Computed values

BiNaS<sub>2</sub> (11-20) surface (space group R-3m), 16.1 Å thick layer by r2SCAN -> electron affinity (EA) 3.10 eV
alpha-W (111) surface, 3.6 Å thick layer by PBE -> N(E) within ~0.2 eV of E<sub>F</sub> 1.680 states/eV per atom
CuW (space group P4/mmm) by vdW-DF-cx -> N(E) within ~0.4 eV of E<sub>F</sub> 0.712 states/eV per atom
Cd2ZnTe3 (space group Pm) by Stillinger-Weber (force field) -> bulk elastic modulus 46 GPa
Sb<sub>2</sub>Se<sub>2</sub>Te (space group R-3m), freestanding sheet, thickness 1 layer by PBE+D3(BJ) -> mean nearest-neighbor separation 2.872 angstrom, thickness d from the bottommost to the topmost atom 7.183 angstrom, lattice parameter along the a axis 4.079 angstrom
B2 AlRu, Al<sub>Ru</sub><sup>0</sup> center, supercell size: 32 atoms by PBEsol -> N(E) within ~0.4 eV of E<sub>F</sub> 0.635 states/eV per atom
rock-salt HNa (110) surface, 10.2 Å thick layer by r2SCAN -> film thickness measured between the outermost atomic centers 8.322 angstrom, minimum interatomic distance 2.287 angstrom
Ge<sub>2</sub>O<sub>6</sub>Sn (001) surface (space group C2/c), 7.9 Å thick layer by LDA (remark: doubtful: it includes the strain energy of another functional's geometry) -> surface energy σ 1.54 J/m²
ordered KAl<sub>0.5</sub>In<sub>0.5</sub>Te<sub>2</sub> (space group I-42m) by LDA -> reciprocal of the direction-averaged inverse hole effective mass 0.564 mₑ, mixing energy relative to KInTe<sub>2</sub> and KAlTe<sub>2</sub> in the I4/mcm structure 3.104 meV per atom
Cd<sub>2</sub>S<sub>2</sub>TeZn (space group P1) by PET-MAD-S 1.6 (machine-learned potential) -> mean atomic volume 26.2 Å³ per atom
B<sub>4</sub>V<sub>3</sub> (space group Immm) by r2SCAN -> N(E) within ~0.2 eV of E<sub>F</sub> 0.377 states/eV per atom
Cu (space group Fm-3m), (110) surface, 8.7 Å film by PBE -> surface energy σ 1.95 J/m²; vs experiment: Cu (Fm-3m): mean surface energy = 1.72 J/m² (at melting point)
rock-salt CaO (space group Fm-3m) by LDA -> heat of formation -3.26 eV/atom; vs experiment: formation enthalpy = -635.1 kJ/mol (cubic, 298 K)
Ge<sub>2</sub>NiPd (110) surface (space group Pmm2), 9.7 Å thick layer by LDA (remark: doubtful) -> N(E) within ~0.2 eV of E<sub>F</sub> 0.319 states/eV per atom
C<sub>3</sub>Nb<sub>2</sub>Zr (space group P-3m1), O<sub>C</sub> center (next to 3 Nb and 3 Zr), 16.7% O doping by r2SCAN -> N(E) within ~0.4 eV of E<sub>F</sub> 0.324 states/eV per atom
InGa2As3 (space group I-4m2), (100) surface, 4.2 Å film by PBE -> VBM depth below vacuum 5.09 eV
gamma-Ni (110) surface, 18.4 Å thick layer by RPBE -> N(E) within ~0.2 eV of E<sub>F</sub> 1.673 states/eV per atom, spin polarization near the Fermi level -81.59 %, highest spin moment of any atom 0.777 μB
rock-salt MgSe (110) surface, 11.7 Å thick layer by vdW-DF -> electron affinity (EA) 3.87 eV
Bi<sub>3</sub>Se<sub>4</sub> (space group R-3m), N<sub>i</sub><sup>0</sup> center, supercell size: 28 atoms by PBE+D3(BJ) -> N(E) within ~0.4 eV of E<sub>F</sub> 0.277 states/eV per atom
cotunnite-type CaF<sub>2</sub> (010) surface, 3.6 Å thick layer by PBEsol -> surface energy σ 0.32 J/m²; vs experiment: CaF2 (Fm-3m): surface energy = 0.45 J/m² (experimental)
rock-salt YN (space group Fm-3m), (110) surface, 10.4 Å film by PBE -> electron affinity (EA) 2.29 eV
ordered Mg<sub>0.75</sub>Cd<sub>0.125</sub>Zn<sub>0.125</sub>O (space group P4/mmm), P<sub>O</sub> center (next to 6 Mg), 1 in every 16 substituted by PBEsol (remark: doubtful) -> M<sub>tot</sub> per cell 0.462 μB, highest spin moment of any atom 0.148 μB
As<sub>2</sub>Se<sub>3</sub> (space group P2<sub>1</sub>/c) by vdW-DF -> reciprocal of the direction-averaged inverse hole effective mass 0.507 mₑ
2H-MoTe<sub>2</sub>, Mo<sub>Te</sub><sup>0</sup> center, supercell size: 24 atoms by LDA -> computed width of the largest electronic gap close to E<sub>F</sub> 0.283 eV, computed energy of the lowest unoccupied state relative to the highest occupied state 0.000 eV; vs experiment: undoped MoTe2 (2H, P63/mmc): band gap = 0.86 eV (300 K, near-infrared transmission in diamond anvil cell)